{"compound": "zirconium rhodium boride (Zr₂Rh₆B)", "space_group": "Fm3̄m, no. 225", "method": "r²SCAN", "volume [Å³ per atom]": 14}
{"compound": "zincblende BeTe", "system": "start: r²SCAN", "method": "GW (G₀W₀@r2SCAN)", "theoretical band gap [eV]": 3.2, "expt.": "band gap 2.7 eV (zincblende)"}
{"compound": "Cu₃SiO₄", "space_group": "I4̄2m, no. 121", "method": "r2SCAN+U+rVV10", "theoretical band gap [eV]": 0.4}
{"compound": "Ti4NbC4", "space_group": "I4/m", "method": "r²SCAN", "magnetic moment [μB per atom]": 0.0}
{"compound": "vanadium iron germanide (V₁₂FeGe₃)", "space_group": "Pmmm, no. 47", "system": "(010) surface", "method": "r²SCAN", "surface energy [J/m²]": 2.4}
{"compound": "NiRh intermetallic", "space_group": "P4/mmm, no. 123", "method": "r²SCAN", "shear modulus [GPa]": 107, "Young's modulus [GPa]": 277}
{"compound": "titanium niobium carbide (Ti₃NbC₂)", "space_group": "R3̄m, no. 166", "method": "PBEsol+DMFT at 600 K with a fixed double counting, paramagnetic", "paramagnet's gap by DMFT [eV]": 0.0, "mass enhancement by DMFT": 1.14, "electronic heat capacity coefficient γ by DMFT, per formula unit [mJ/(mol K²)]": 11.4, "largest instantaneous local moment along one axis by DMFT [μB]": 1.70, "paramagnet's largest lasting local moment along one axis by DMFT [μB]": 0.09}
{"compound": "nickel tantalum sulfide (NiTa₃S₆)", "space_group": "P6₃22, no. 182", "method": "r²SCAN", "largest atomic moment [μB]": 1.19, "magnetisation [T]": 0.00, "size of the spin polarisation at Fermi level [%]": 0.00, "lead of parallel spins over the best other order [meV per magnetic atom]": -14}
{"compound": "molybdenum iron phosphide (MoFeP)", "space_group": "Pnma, no. 62", "method": "BEEF-vdW", "remark": "the magnetic order is undecided", "magnetic moment [μB per atom]": 0.0}
{"compound": "AlVO3", "space_group": "R-3", "method": "spin-polarised G₀W₀@HSE06 (with r2SCAN+U's spin-orbit coupling added)", "splitting of the conduction edge between the spins by G0W0 from HSE06 with spin-orbit coupling [eV]": 0.00, "band gap by G0W0 from HSE06 with spin-orbit coupling [eV]": 3.43, "margin from the conduction edge up to the lowest empty d level by G0W0 from HSE06 with spin-orbit coupling [eV]": 0.00}
{"compound": "L21 AlNbCo₂", "method": "r2SCAN+rVV10", "lead of parallel spins with both orders on one structure [meV per magnetic atom]": 129.8, "change of the lead of parallel spins for each 1% more volume [meV per magnetic atom]": -3.04, "size of the moments with parallel spins over that in the opposed order": 0.93, "excess volume of parallel spins over the opposed order [%]": -0.92}
{"compound": "MnPt3Cu4", "space_group": "Immm", "method": "r²SCAN", "volume [Å³ per atom]": 13}
{"compound": "aluminum carbide (Al₃C)", "space_group": "R3̄m, no. 166", "method": "r²SCAN", "bulk modulus [GPa]": 123}
{"compound": "SiO₂", "space_group": "C2/m, no. 12", "method": "r²SCAN", "density [g/cm³]": 1.68, "energy above competing phases [meV/atom]": 20, "cohesive energy [eV/atom]": 6.45, "expt.": "SiO2 (phase not stated): cohesive energy 1864.9 kJ/mol (standard enthalpy of atomization); SiO2 (γ-tridymite (orthorhombic)): density 2.26 g/cm³ (293 K)"}
{"compound": "zinc chromium fluoride (ZnCrF₅)", "space_group": "C2/c, no. 15", "method": "r2SCAN+U", "largest atomic moment [μB]": 2.38, "magnetisation [T]": 0.00, "lead of parallel spins over the best other order [meV per magnetic atom]": -5}
{"compound": "Mg2MnGa3", "space_group": "Cmcm", "system": "(112) surface", "method": "r²SCAN", "surface energy [J/m²]": 0.9}